First-principles data

## InBi2SbS6 (Cm), nanosheet, thickness of 2 layers
PBE+D3(BJ) results
calculated minimum direct band gap: 1.012 eV

## (10-11)-oriented CaAl2Si2-type Cd2BaAs2 surface, film thickness 10.4 Å
HSE06@PBE results
calculated minimum direct band gap: 0.888 eV
experimental value: bulk Cd2BaAs2 (P-3m1): band gap 0.73 eV (powder, photoluminescence)